MgO2Zn [#12] (at 8 GPa) was studied in PET-MAD-S 1.6+D3(BJ) (machine-learned potential), where its atomic volume equals 9.0 Å3/atom. Within PET-OMAD-S (machine-learned potential), PbSb2O6 [P-31m] (at 2.5 GPa) is found to have an atomic volume of 14.3 Å3/atom. Experiment gives PbSb2O6 (P-31m) at ambient pressure a volume of 14.49 Å³/atom (diffraction). AsTeU [#129] (+1.5% biaxial strain in the (001) plane) was studied in r2SCAN meta-GGA, where its atomic volume equals 26.6 Å3/atom. In the lab, unstrained AsTeU (P4/nmm) shows a volume of 25.36 Å³/atom (diffraction). Within OFR2, Ni4Si3Sn [#35] is found to have an atomic volume of 12.7 Å3/atom. Fe13Ge3 [#221] (+3% uniaxial strain along [111]) was studied in PET-OMat-S (machine-learned potential), where its atomic volume equals 11.9 Å3/atom. Within GGA-PBEsol, AlCuLa [#187] is found to have an atomic volume of 21.8 Å3/atom. Within MACE-MPA-0 (machine-learned potential), Ni3Sn [#194] (+2% uniaxial strain along [0001]) is found to have an atomic volume of 13.0 Å3/atom. As measured, unstrained Ni3Sn (P63/mmc) has a volume of 12.89 Å³/atom (diffraction). AgO8P2Rh [#12] (+3% biaxial strain in the (001) plane) was studied in MACE-MPA-0 (machine-learned potential), where its atomic volume equals 13.5 Å3/atom.